DFT results

ScInGa2O6 (P-3m1), (10-10) surface, 11.5 Å film; DFT (PBEsol); calculated smallest valence-to-conduction band gap at the same k-point: 2.001 eV
V₃Nb₂TaN₆ (P6̄m2, No. 187); PET-OMAD-S (machine-learned potential); E_form: -1.32 eV atom⁻¹
CdZn3Te4 (P3m1), neutral Zn vacancy (site 2 of 3), 32-atom cell, from the pure elements; PBEsol+D3(BJ); defect formation enthalpy ΔH_f: 1.82 eV
WMoS4 (P-6m2), Bi substituting for Mo, 1 in 4; DFT-LDA (remark: doubtful: it includes the strain energy of another functional's geometry); substitution energy E_sub: 6.64 eV
In₂YN₃ (P3̄m1, No. 164), (101̄0) face, thickness t = 11.8 Å; DFT (PBE); average distance from each atom to its closest neighbor: 2.258 Å; vertical distance between the film's topmost and bottommost nuclei: 10.41 Å; shortest interatomic distance: 2.155 Å
LuSH (P4/nmm, No. 129), neutral point defect V_S, supercell size: 24 atoms; r2SCANh; calculated width of the largest electronic gap close to E_F: 1.031 eV; calculated highest occupied to lowest unoccupied eigenvalue gap: 0.000 eV
Se₅S₄ (P1, No. 1); PET-OMAD-S+D3(BJ) (machine-learned potential); incompressibility: 30 GPa
Sn₂Cr (P6₄22, No. 181); DFT (PBEsol) (remark: without LO-TO splitting); highest optical phonon frequency at Γ: 190 1/cm
HfWO₄ (Pmmm, No. 47), point defect Nb_Hf (site 2 of 2), 1/6 substitution; DFT (PBEsol) (remark: doubtful: the cells may differ in a second way, such as a distortion that only some of them made, so their differences needn't come from the stated change); substitution energy E_sub: 2.20 eV
MoNiP₂ (P6₃/mmc, No. 194), neutral point defect P_Mo, 32-atom supercell, referenced to the pure elements; DFT-LDA (remark: doubtful: it includes the strain energy of another functional's geometry); defect formation enthalpy ΔH_f: 3.48 eV
YNbO₄ (yttrium orthoniobate) (P2/c, No. 13); DFT (PBE); CBM effective mass: 1.80 mₑ
CdAg (Pm3̄m, No. 221), (110) face, thickness t = 14.1 Å; PET-OMAD-S (machine-learned potential); specific surface energy: 0.86 J m-2
Ni₈CoFe₃ (Pmmm, No. 47), point defect Al_Ni (site 2 of 5), 12.5% Al-doped; LAK; N(E) within ~0.4 eV of E_F: 0.523 states/eV per atom; spin polarization near E_F: -52.32 %; largest local spin magnetic moment μ_spin: 3.192 Bohr magnetons
BN (boron nitride) (F4̄3m, No. 216), (110) face, thickness t = 11.5 Å; HSEsol; calculated bandgap energy: 3.84 eV [experiment: bulk BN (β, F-43m): band gap 6.27 eV (indirect)]
C11b CuHf₂, (001) face, thickness t = 11.2 Å; DFT (PBEsol) (remark: doubtful: it includes the strain energy of another functional's geometry); specific surface energy: 2.76 J m-2
InAlSc₆Y₂N₁₀ (P1, No. 1); DFT-LDA; E_form: -1.89 eV atom⁻¹
galena (lead monosulfide), (001) face, thickness t = 15.0 Å; SCAN; CBM depth below vacuum: 3.55 eV [experiment: PbS (Fm-3m): electron affinity 4.6 eV (300 K)]
C (carbon) (I4₁/amd, No. 141), point defect Ga_C, doped at 1 in 32, biaxially strained by -1% in the (001) plane; DFT (PBE) (remark: doubtful: it includes the strain energy of another functional's geometry); substitution energy E_sub: 8.94 eV
Al₂Ga₂Se₃S (P3m1, No. 156), point defect P_Se (site 5 of 6), 1/18 substitution; HSE06 hybrid DFT (remark: doubtful); net magnetic moment of the simulation cell (spin only): 0.500 Bohr magnetons; largest local spin magnetic moment μ_spin: 0.131 Bohr magnetons
NbZr₃Hf₂N₆ (P2/m, No. 10), neutral point defect V_N (next to 2 Hf, 2 Nb and 2 Zr), supercell size: 24 atoms; DFT (PBEsol); N(E) within ~0.4 eV of E_F: 0.330 states/eV per atom
C14 Laves phase Cu₃Mg₂Si, (101̄0) face, thickness t = 4.3 Å; DFT (PBEsol) (remark: doubtful); N(E) within ~0.2 eV of E_F: 0.470 states/eV per atom
ordered Sn₀.₂₅Si₀.₂₅Ge₀.₅ (C2/m, No. 12), (001) face, 14.2 Å film with H-terminated surfaces; DFT-LDA; CBM depth below vacuum: 4.25 eV
ordered GeS₀.₅Se₀.₅ (P2₁/m, No. 11), 2D form, thickness of 2 layers; PBE0@PBE; calculated bandgap energy: 2.31 eV [experiment: bulk GeS0.5Se0.5 (alloy, Pnma): band gap 1.28 eV (optical absorption)]
SnHfO₄ (I4₁/amd, No. 141); LAK; volume: 13.1 Å^3/atom